Relaxed structures from a DFT study of interstitial As in Bi2Se3 (R-3m)

They can include metastable forms and reference structures, such as a clean host or a free molecule. Learned potentials proposed many of the starting structures, and made any amorphous part.

A periodic cell (AsBi20Se30, charge +3), relaxed in HSE06:
51
Lattice="-10.3616 3.5894 0 -4.1447 -4.7858 -9.76 -6.217 -5.9823 9.76" pbc="T T T"
Bi -12.484 -2.485 -7.889
Bi -8.364 -2.293 -7.829
Se -6.047 -3.495 -6.423
Se -12.622 0.044 -6.434
Se -14.488 -3.647 -6.296
Se -10.376 -3.546 -6.303
As -4.154 -2.396 -4.885
Se -16.619 -4.771 -3.505
Se -12.452 -4.753 -3.493
Se -8.278 -4.84 -3.484
Se -10.326 -1.284 -3.48
Se -14.507 -1.022 -3.382
Se -6.019 -1.245 -3.338
Bi -18.691 -5.992 -2.008
Bi -10.399 -5.994 -1.991
Bi -14.546 -5.924 -1.985
Bi -12.349 -2.402 -1.955
Bi -6.259 -5.997 -1.946
Bi -8.286 -2.514 -1.914
Bi -10.281 1.098 -1.941
Bi -4.118 -2.375 -1.512
Se -12.495 -7.166 -0.096
Se -8.231 -7.123 -0.101
Se -10.322 -3.575 -0.108
Se -10.381 3.529 -0.08
Se -16.578 -7.212 0.028
Se -8.279 0.028 -0.035
Se -14.539 -3.603 0.099
Se -6.268 -3.646 0.094
Se -12.365 -0.011 0.091
Se -4.115 0.06 0.074
Bi -10.376 -8.39 1.503
Bi -12.511 -4.779 1.948
Bi -8.24 -4.775 1.939
Bi -16.579 -4.665 1.908
Bi -2.01 -1.27 1.93
Bi -10.314 -1.255 1.978
Bi -14.458 -1.189 1.984
Bi -6.167 -1.184 1.998
Se -10.357 -6.156 3.375
Se -14.538 -5.895 3.471
Se -6.221 -5.929 3.477
Se -12.407 -2.427 3.486
Se -8.238 -2.41 3.494
Se -4.107 -2.358 3.492
Se -14.484 -3.631 6.296
Se -6.248 -3.628 6.26
Se -10.37 -3.534 6.291
Se -8.446 -7.272 6.419
Bi -8.343 -4.722 7.822
Bi -12.375 -4.694 7.883

A periodic cell (AsBi20Se30, charge +2, net moment 1 μB), relaxed in HSE06:
51
Lattice="-10.3616 3.5894 0 -4.1447 -4.7858 -9.76 -6.217 -5.9823 9.76" pbc="T T T"
Bi -12.474 -2.486 -7.887
Bi -8.35 -2.328 -7.817
Se -6.111 -3.514 -6.438
Se -12.6 0.045 -6.428
Se -14.505 -3.623 -6.313
Se -10.376 -3.557 -6.309
As -4.149 -2.395 -4.885
Se -16.618 -4.768 -3.483
Se -12.461 -4.766 -3.474
Se -8.281 -4.826 -3.463
Se -10.327 -1.265 -3.472
Se -14.528 -1.036 -3.387
Se -6.042 -1.245 -3.343
Bi -18.685 -5.989 -1.984
Bi -10.402 -5.988 -1.971
Bi -14.545 -5.937 -1.97
Bi -6.261 -5.99 -1.935
Bi -8.294 -2.477 -1.924
Bi -12.366 -2.401 -1.946
Bi -10.292 1.133 -1.949
Bi -4.115 -2.372 -1.549
Se -12.487 -7.151 -0.08
Se -8.248 -7.13 -0.095
Se -10.34 -3.571 -0.1
Se -10.372 3.529 -0.07
Se -16.608 -7.204 -0.007
Se -8.251 0.021 0
Se -14.52 -3.608 0.092
Se -6.251 -3.639 0.087
Se -12.373 -0.028 0.073
Se -4.127 0.06 0.063
Bi -10.383 -8.395 1.541
Bi -12.494 -4.781 1.938
Bi -8.235 -4.779 1.927
Bi -16.566 -4.703 1.918
Bi -2.046 -1.263 1.918
Bi -14.459 -1.193 1.963
Bi -10.315 -1.243 1.963
Bi -6.174 -1.191 1.974
Se -10.332 -6.142 3.378
Se -14.535 -5.915 3.466
Se -6.218 -5.944 3.456
Se -12.399 -2.415 3.466
Se -8.24 -2.412 3.476
Se -4.103 -2.371 3.483
Se -14.485 -3.622 6.301
Se -10.355 -3.557 6.306
Se -6.251 -3.614 6.269
Se -8.385 -7.254 6.435
Bi -8.308 -4.723 7.835
Bi -12.387 -4.692 7.88

A periodic cell (AsBi20Se30, charge +1), relaxed in HSE06:
51
Lattice="-10.3616 3.5894 0 -4.1447 -4.7858 -9.76 -6.217 -5.9823 9.76" pbc="T T T"
Bi -12.468 -2.438 -7.803
Bi -8.299 -2.441 -7.738
Se -10.408 -3.605 -6.258
Se -14.436 -3.537 -6.283
Se -12.464 -0.03 -6.262
Se -6.268 -3.528 -6.228
Se -16.078 -4.51 -3.632
Se -8.303 -4.818 -3.402
Se -12.332 -4.742 -3.412
Se -10.411 -1.211 -3.361
Se -6.255 -1.248 -3.375
Se -14.488 -1.144 -3.39
Bi -14.438 -5.972 -1.927
Bi -10.382 -5.973 -1.871
Bi -6.176 -5.946 -1.906
Bi -12.455 -2.398 -1.851
Bi -8.344 -2.418 -1.852
Bi -4.192 -2.395 -1.824
Bi -10.453 1.143 -1.788
As -18.671 -6.069 -1.033
Se -16.613 -7.021 -0.164
Se -8.222 -7.411 -0.126
Se -14.529 -3.64 0.047
Se -12.453 -7.176 0.072
Se -10.41 -3.588 0.1
Se -6.287 -3.616 0.073
Se -8.364 -0.069 0.099
Se -12.512 -0.013 0.124
Se -4.217 -0.046 0.145
Se -0.297 -0.144 0.237
Bi -14.584 -1.228 1.928
Bi -10.411 -8.407 2.002
Bi -16.575 -4.812 2.042
Bi -12.486 -4.833 1.959
Bi -8.37 -4.779 2.037
Bi -6.276 -1.257 2.004
Bi -10.414 -1.207 1.953
Bi -2.124 -1.23 1.988
Se -14.541 -6.022 3.519
Se -10.411 -6.022 3.521
Se -6.284 -6.021 3.518
Se -8.4 -2.475 3.51
Se -12.522 -2.407 3.5
Se -4.328 -2.543 3.572
Bi -14.364 -1.103 5.926
Se -14.588 -3.914 6.349
Se -6.551 -3.48 6.339
Se -8.339 -7.213 6.416
Se -10.441 -3.668 6.381
Bi -12.475 -4.851 7.883
Bi -8.386 -4.832 7.967

A periodic cell (AsBi20Se30, net moment 1 μB), relaxed in HSE06:
51
Lattice="-10.3616 3.5894 0 -4.1447 -4.7858 -9.76 -6.217 -5.9823 9.76" pbc="T T T"
Bi -8.164 -2.273 -7.962
Bi -12.591 -2.296 -7.9
Se -6.126 -3.483 -6.384
Se -14.632 -3.515 -6.342
Se -12.414 0.04 -6.3
Se -11.177 -3.952 -6.107
As -9.167 -2.889 -5.519
Se -6.209 -1.132 -3.46
Se -16.564 -4.788 -3.441
Se -8.219 -4.766 -3.426
Se -14.498 -1.163 -3.442
Se -10.415 -1.144 -3.416
Se -12.515 -4.803 -3.32
Bi -4.166 -2.334 -1.954
Bi -18.671 -5.955 -1.932
Bi -10.362 -5.984 -1.881
Bi -6.22 -5.991 -1.925
Bi -8.293 -2.353 -1.892
Bi -12.49 -2.328 -1.872
Bi -10.424 1.265 -1.909
Bi -14.546 -5.956 -1.83
Se -10.428 -10.689 -0.025
Se -8.227 -7.167 -0.035
Se -12.287 -7.082 -0.049
Se -10.305 -3.508 -0.036
Se -6.212 -3.546 -0.034
Se -8.322 0.032 -0.011
Se -4.221 0.049 -0.008
Se -12.461 0.054 0.022
Se -16.657 -7.18 0.064
Se -14.496 -3.537 0.058
Bi -6.281 -1.266 1.844
Bi -10.29 -8.311 1.912
Bi -16.553 -4.753 1.922
Bi -8.296 -4.784 1.897
Bi -12.374 -4.692 1.876
Bi -14.51 -1.154 1.949
Bi -10.398 -1.146 1.898
Bi -2.148 -1.14 1.894
Se -14.391 -5.887 3.374
Se -8.324 -2.424 3.399
Se -12.434 -2.338 3.45
Se -10.336 -5.917 3.452
Se -6.223 -5.935 3.454
Se -4.184 -2.314 3.451
Se -8.303 -7.112 6.292
Se -14.558 -3.567 6.314
Se -6.245 -3.57 6.298
Se -10.41 -3.517 6.329
Bi -12.471 -4.743 7.84
Bi -8.326 -4.716 7.804

A periodic cell (AsBi20Se30, charge -1), relaxed in HSE06 with forces of up to 0.11 eV/Å left:
51
Lattice="-10.3616 3.5894 0 -4.1447 -4.7858 -9.76 -6.217 -5.9823 9.76" pbc="T T T"
Se -4.206 -4.822 -9.651
Bi -12.39 -2.354 -7.883
Bi -8.328 -2.443 -7.771
Se -14.49 -3.483 -6.429
Se -10.398 -3.584 -6.28
Se -6.251 -3.644 -6.274
Se -12.366 -0.032 -6.243
Se -15.297 -5.225 -4.083
As -17.446 -4.363 -3.739
Se -8.362 -4.731 -3.378
Se -14.558 -1.27 -3.417
Se -10.406 -1.202 -3.417
Se -6.275 -1.231 -3.419
Se -12.255 -4.89 -3.297
Bi -18.716 -5.989 -1.949
Bi -6.336 -6.009 -1.94
Bi -12.463 -2.429 -1.875
Bi -8.341 -2.371 -1.866
Bi -4.208 -2.45 -1.903
Bi -10.393 1.177 -1.912
Bi -14.347 -6.132 -1.763
Bi -10.304 -6.033 -1.785
Se -16.542 -7.168 -0.017
Se -14.531 -3.643 -0.019
Se -12.477 -0.021 -0.019
Se -4.243 -0.023 0.015
Se -8.369 0.051 0.007
Se -12.316 -7.308 0.12
Se -10.383 -3.589 0.059
Se -6.311 -3.55 0.053
Se -8.251 -7.225 0.155
Bi -2.08 -1.173 1.837
Bi -12.485 -4.832 1.931
Bi -14.565 -1.223 1.856
Bi -10.391 -1.201 1.927
Bi -6.283 -1.241 1.894
Bi -10.355 -8.412 2.023
Bi -16.596 -4.808 1.972
Bi -8.324 -4.826 1.969
Se -12.52 -2.415 3.385
Se -4.258 -2.418 3.361
Se -14.49 -6.021 3.494
Se -10.397 -5.977 3.494
Se -6.208 -5.981 3.467
Se -8.371 -2.386 3.469
Se -8.362 -7.239 6.332
Se -14.537 -3.59 6.313
Se -10.316 -3.715 6.415
Se -6.33 -3.621 6.39
Bi -8.321 -4.896 7.924
Bi -12.457 -4.808 7.867

A periodic cell (AsBi20Se30, charge -3), relaxed in HSE06:
51
Lattice="-10.3616 3.5894 0 -4.1447 -4.7858 -9.76 -6.217 -5.9823 9.76" pbc="T T T"
Bi -12.284 -2.413 -7.903
Bi -6.012 -5.582 -7.76
Bi -7.765 -2.458 -7.785
Se -10.427 -3.683 -6.397
Se -14.411 -3.464 -6.376
Se -12.101 -0.159 -6.254
Bi -4.412 -2.593 -5.854
Se -6.887 -4.028 -5.622
Se -16.819 -4.649 -3.646
Se -10.337 -1.54 -3.647
Se -12.402 -4.816 -3.516
Se -14.508 -1.185 -3.441
Se -6.214 -1.195 -3.447
Se -8.495 -4.959 -3.344
Bi -10.304 1.156 -2.158
Bi -14.577 -5.904 -2.095
Bi -18.653 -6.02 -2.015
Bi -8.362 -2.452 -1.983
Bi -12.42 -2.371 -2.014
Bi -6.39 -6.107 -1.867
Bi -10.515 -6.024 -1.834
Bi -4.142 -2.398 -1.834
Se -10.248 3.211 -0.41
Se -12.814 -6.878 -0.234
Se -8.363 -0.021 -0.177
Se -16.582 -7.154 -0.138
Se -14.541 -3.591 -0.113
Se -6.233 -3.633 -0.073
Se -12.396 0.025 -0.136
Se -8.273 -7.257 -0.031
Se -10.339 -3.53 -0.044
Se -4.204 -0.006 -0.006
As -11.283 -8.969 1.36
Bi -16.534 -4.827 1.8
Bi -8.308 -4.816 1.839
Bi -14.531 -1.096 1.807
Bi -10.368 -1.103 1.829
Bi -12.45 -4.686 1.862
Bi -6.246 -1.206 1.872
Se -6.208 -5.998 3.328
Se -8.381 -2.401 3.339
Se -14.367 -5.949 3.393
Se -10.378 -5.707 3.441
Se -4.325 -2.44 3.364
Se -12.44 -2.265 3.364
Se -14.413 -3.583 6.15
Se -8.378 -7.089 6.309
Se -10.311 -3.63 6.319
Se -6.339 -3.596 6.329
Bi -12.39 -4.739 7.819
Bi -8.262 -4.781 7.933

A periodic cell (AsBi20Se30, charge +3), relaxed in DD-RSH-CAM:
51
Lattice="-10.3616 3.5894 0 -4.1447 -4.7858 -9.76 -6.217 -5.9823 9.76" pbc="T T T"
Bi -12.482 -2.485 -7.887
Bi -8.364 -2.292 -7.825
Se -6.049 -3.497 -6.42
Se -12.622 0.042 -6.43
Se -14.489 -3.644 -6.285
Se -10.374 -3.545 -6.286
As -4.154 -2.396 -4.885
Se -16.62 -4.771 -3.52
Se -12.452 -4.754 -3.508
Se -8.278 -4.842 -3.497
Se -10.326 -1.285 -3.496
Se -14.506 -1.024 -3.389
Se -6.019 -1.243 -3.341
Bi -18.691 -5.992 -2.013
Bi -10.399 -5.995 -1.995
Bi -14.546 -5.923 -1.989
Bi -12.351 -2.404 -1.958
Bi -6.256 -5.998 -1.949
Bi -8.286 -2.512 -1.918
Bi -10.281 1.098 -1.944
Bi -4.118 -2.378 -1.508
Se -12.497 -7.162 -0.096
Se -8.231 -7.123 -0.102
Se -10.322 -3.577 -0.109
Se -10.38 3.528 -0.08
Se -16.579 -7.208 0.027
Se -8.279 0.025 -0.033
Se -14.538 -3.601 0.099
Se -6.268 -3.647 0.096
Se -12.363 -0.015 0.091
Se -4.116 0.061 0.074
Bi -10.376 -8.388 1.499
Bi -8.243 -4.774 1.942
Bi -16.579 -4.667 1.911
Bi -2.014 -1.271 1.931
Bi -12.51 -4.778 1.951
Bi -10.314 -1.256 1.983
Bi -14.458 -1.187 1.989
Bi -6.167 -1.184 2.003
Se -10.358 -6.154 3.381
Se -14.537 -5.894 3.488
Se -6.221 -5.928 3.49
Se -12.407 -2.426 3.501
Se -8.237 -2.409 3.509
Se -4.107 -2.355 3.51
Se -6.248 -3.63 6.242
Se -14.486 -3.632 6.279
Se -10.369 -3.536 6.28
Se -8.444 -7.271 6.416
Bi -8.34 -4.721 7.821
Bi -12.378 -4.694 7.881

A periodic cell (AsBi20Se30, charge +2, net moment 1 μB), relaxed in DD-RSH-CAM:
51
Lattice="-10.3616 3.5894 0 -4.1447 -4.7858 -9.76 -6.217 -5.9823 9.76" pbc="T T T"
Bi -12.473 -2.487 -7.885
Bi -8.351 -2.323 -7.812
Se -6.107 -3.514 -6.433
Se -12.601 0.042 -6.425
Se -14.506 -3.622 -6.302
Se -10.377 -3.555 -6.293
As -4.149 -2.395 -4.885
Se -16.621 -4.768 -3.498
Se -12.461 -4.768 -3.489
Se -8.279 -4.829 -3.476
Se -10.328 -1.269 -3.49
Se -14.53 -1.038 -3.391
Se -6.041 -1.242 -3.345
Bi -18.686 -5.989 -1.988
Bi -10.401 -5.988 -1.976
Bi -14.544 -5.934 -1.975
Bi -12.369 -2.403 -1.951
Bi -10.291 1.128 -1.955
Bi -6.258 -5.991 -1.937
Bi -8.294 -2.478 -1.928
Bi -4.117 -2.375 -1.543
Se -12.49 -7.15 -0.081
Se -8.247 -7.129 -0.096
Se -10.341 -3.572 -0.102
Se -10.374 3.527 -0.071
Se -16.605 -7.2 -0.006
Se -8.254 0.018 -0.001
Se -14.52 -3.608 0.093
Se -6.252 -3.64 0.089
Se -12.371 -0.029 0.075
Se -4.125 0.062 0.064
Bi -10.38 -8.392 1.535
Bi -12.491 -4.779 1.943
Bi -8.238 -4.778 1.929
Bi -16.566 -4.703 1.921
Bi -2.046 -1.265 1.921
Bi -14.459 -1.192 1.968
Bi -10.315 -1.245 1.968
Bi -6.174 -1.192 1.979
Se -10.331 -6.141 3.382
Se -14.533 -5.91 3.484
Se -6.219 -5.941 3.469
Se -12.4 -2.413 3.482
Se -8.238 -2.411 3.49
Se -4.103 -2.369 3.499
Se -14.484 -3.624 6.284
Se -10.354 -3.559 6.295
Se -6.252 -3.615 6.253
Se -8.389 -7.255 6.429
Bi -8.308 -4.722 7.832
Bi -12.388 -4.692 7.877

A periodic cell (AsBi20Se30, charge +1), relaxed in DD-RSH-CAM:
51
Lattice="-10.3616 3.5894 0 -4.1447 -4.7858 -9.76 -6.217 -5.9823 9.76" pbc="T T T"
Bi -12.467 -2.436 -7.794
Bi -8.3 -2.441 -7.731
Se -14.441 -3.535 -6.268
Se -10.409 -3.606 -6.241
Se -6.266 -3.535 -6.211
Se -12.459 -0.028 -6.241
Se -16.077 -4.512 -3.638
Se -8.301 -4.82 -3.417
Se -12.335 -4.745 -3.422
Se -10.414 -1.212 -3.375
Se -6.255 -1.249 -3.391
Se -14.493 -1.146 -3.403
Bi -14.438 -5.977 -1.928
Bi -10.38 -5.973 -1.873
Bi -6.181 -5.948 -1.906
Bi -12.458 -2.399 -1.857
Bi -8.344 -2.418 -1.861
Bi -4.193 -2.396 -1.83
Bi -10.454 1.143 -1.792
As -18.67 -6.077 -1.034
Se -16.607 -7.033 -0.15
Se -8.228 -7.412 -0.119
Se -14.53 -3.639 0.048
Se -12.45 -7.18 0.074
Se -10.409 -3.588 0.098
Se -6.289 -3.616 0.072
Se -8.364 -0.065 0.099
Se -12.512 -0.013 0.119
Se -4.216 -0.042 0.143
Se -0.281 -0.133 0.228
Bi -14.584 -1.23 1.923
Bi -10.409 -8.409 2.014
Bi -16.575 -4.813 2.045
Bi -12.485 -4.834 1.964
Bi -8.371 -4.781 2.04
Bi -6.281 -1.253 2.007
Bi -10.413 -1.205 1.958
Bi -2.123 -1.228 1.992
Se -14.54 -6.02 3.532
Se -10.411 -6.02 3.538
Se -6.284 -6.018 3.528
Se -8.401 -2.468 3.524
Se -12.521 -2.407 3.51
Se -4.317 -2.534 3.575
Bi -14.37 -1.103 5.905
Se -14.589 -3.916 6.342
Se -6.56 -3.474 6.324
Se -8.338 -7.216 6.4
Se -10.442 -3.667 6.366
Bi -12.473 -4.851 7.882
Bi -8.384 -4.831 7.96

A periodic cell (AsBi20Se30, net moment 1 μB), relaxed in DD-RSH-CAM:
51
Lattice="-10.3616 3.5894 0 -4.1447 -4.7858 -9.76 -6.217 -5.9823 9.76" pbc="T T T"
Bi -8.164 -2.273 -7.971
Bi -12.591 -2.294 -7.898
Se -6.132 -3.481 -6.371
Se -14.63 -3.513 -6.327
Se -12.414 0.041 -6.286
Se -11.174 -3.948 -6.094
As -9.163 -2.886 -5.502
Se -16.562 -4.79 -3.458
Se -14.499 -1.166 -3.458
Se -6.209 -1.133 -3.474
Se -8.218 -4.766 -3.439
Se -10.414 -1.146 -3.431
Se -12.514 -4.805 -3.331
Bi -4.164 -2.336 -1.961
Bi -18.671 -5.953 -1.938
Bi -10.358 -5.983 -1.886
Bi -6.218 -5.995 -1.929
Bi -8.292 -2.352 -1.894
Bi -12.491 -2.328 -1.875
Bi -10.425 1.266 -1.914
Bi -14.548 -5.958 -1.833
Se -10.43 -10.688 -0.024
Se -8.228 -7.169 -0.033
Se -12.286 -7.083 -0.05
Se -10.307 -3.509 -0.035
Se -6.212 -3.547 -0.034
Se -8.323 0.032 -0.011
Se -4.219 0.047 -0.013
Se -12.46 0.055 0.024
Se -16.659 -7.177 0.062
Se -14.497 -3.538 0.058
Bi -6.279 -1.264 1.846
Bi -10.29 -8.309 1.919
Bi -16.552 -4.753 1.927
Bi -8.296 -4.784 1.902
Bi -12.376 -4.693 1.881
Bi -10.397 -1.146 1.904
Bi -2.149 -1.14 1.899
Bi -14.51 -1.155 1.955
Se -14.393 -5.895 3.387
Se -8.321 -2.421 3.413
Se -10.339 -5.914 3.468
Se -6.224 -5.934 3.47
Se -12.433 -2.337 3.465
Se -4.184 -2.313 3.465
Se -8.303 -7.114 6.276
Se -14.558 -3.568 6.3
Se -6.245 -3.569 6.282
Se -10.411 -3.519 6.313
Bi -12.472 -4.742 7.835
Bi -8.326 -4.716 7.797

A periodic cell (AsBi20Se30, charge -1), relaxed in DD-RSH-CAM:
51
Lattice="-10.3616 3.5894 0 -4.1447 -4.7858 -9.76 -6.217 -5.9823 9.76" pbc="T T T"
Se -4.206 -4.82 -9.65
Bi -12.39 -2.353 -7.88
Bi -8.33 -2.444 -7.764
Se -14.492 -3.481 -6.417
Se -10.402 -3.585 -6.263
Se -6.252 -3.645 -6.259
Se -12.367 -0.03 -6.228
Se -15.296 -5.229 -4.094
As -17.445 -4.363 -3.754
Se -8.361 -4.734 -3.391
Se -14.554 -1.27 -3.435
Se -10.406 -1.203 -3.432
Se -6.276 -1.232 -3.435
Se -12.258 -4.89 -3.309
Bi -18.718 -5.999 -1.947
Bi -6.328 -6.002 -1.938
Bi -12.462 -2.428 -1.878
Bi -8.341 -2.371 -1.871
Bi -4.209 -2.449 -1.908
Bi -10.393 1.178 -1.917
Bi -14.347 -6.132 -1.761
Bi -10.303 -6.033 -1.789
Se -16.542 -7.17 -0.015
Se -14.529 -3.642 -0.017
Se -12.477 -0.021 -0.019
Se -4.242 -0.021 0.013
Se -8.368 0.052 0.005
Se -12.32 -7.309 0.116
Se -10.383 -3.591 0.059
Se -6.312 -3.55 0.055
Se -8.252 -7.225 0.155
Bi -2.082 -1.172 1.839
Bi -12.486 -4.833 1.936
Bi -14.565 -1.224 1.859
Bi -10.39 -1.201 1.928
Bi -6.285 -1.237 1.898
Bi -10.356 -8.413 2.03
Bi -16.595 -4.807 1.978
Bi -8.324 -4.825 1.975
Se -12.519 -2.415 3.396
Se -4.256 -2.416 3.372
Se -14.491 -6.02 3.51
Se -10.397 -5.975 3.509
Se -6.207 -5.979 3.483
Se -8.37 -2.384 3.485
Se -8.362 -7.241 6.317
Se -14.536 -3.594 6.293
Se -10.317 -3.712 6.404
Se -6.326 -3.622 6.375
Bi -8.319 -4.898 7.918
Bi -12.458 -4.809 7.863

A periodic cell (AsBi20Se30, charge -3), relaxed in DD-RSH-CAM with forces of up to 0.14 eV/Å left:
51
Lattice="-10.3616 3.5894 0 -4.1447 -4.7858 -9.76 -6.217 -5.9823 9.76" pbc="T T T"
Bi -12.284 -2.409 -7.901
Bi -6.025 -5.601 -7.762
Bi -7.781 -2.462 -7.785
Se -10.417 -3.674 -6.389
Se -14.413 -3.464 -6.373
Se -12.093 -0.161 -6.239
Bi -4.41 -2.594 -5.848
Se -6.891 -4.031 -5.629
Se -16.809 -4.644 -3.659
Se -10.335 -1.535 -3.658
Se -12.405 -4.814 -3.523
Se -6.221 -1.194 -3.451
Se -8.483 -4.952 -3.355
Se -14.526 -1.195 -3.44
Bi -10.311 1.141 -2.17
Bi -14.594 -5.898 -2.11
Bi -18.655 -6.014 -2.021
Bi -8.358 -2.451 -1.983
Bi -12.421 -2.372 -2.019
Bi -6.388 -6.104 -1.866
Bi -10.507 -6.022 -1.844
Bi -4.141 -2.393 -1.84
Se -10.237 3.212 -0.411
Se -12.806 -6.874 -0.238
Se -8.357 -0.02 -0.167
Se -16.582 -7.157 -0.133
Se -14.535 -3.583 -0.112
Se -6.232 -3.63 -0.074
Se -12.398 0.028 -0.131
Se -8.29 -7.263 -0.028
Se -10.347 -3.534 -0.046
Se -4.203 -0.008 -0.014
As -11.278 -8.975 1.349
Bi -16.536 -4.828 1.805
Bi -8.31 -4.821 1.838
Bi -14.525 -1.1 1.814
Bi -10.367 -1.105 1.835
Bi -12.446 -4.684 1.866
Bi -6.241 -1.202 1.876
Se -6.21 -5.996 3.334
Se -8.376 -2.4 3.342
Se -14.373 -5.951 3.4
Se -4.31 -2.435 3.373
Se -12.442 -2.262 3.374
Se -10.375 -5.699 3.46
Se -14.42 -3.586 6.145
Se -8.373 -7.092 6.309
Se -10.303 -3.627 6.32
Se -6.345 -3.604 6.327
Bi -12.393 -4.737 7.817
Bi -8.261 -4.783 7.943
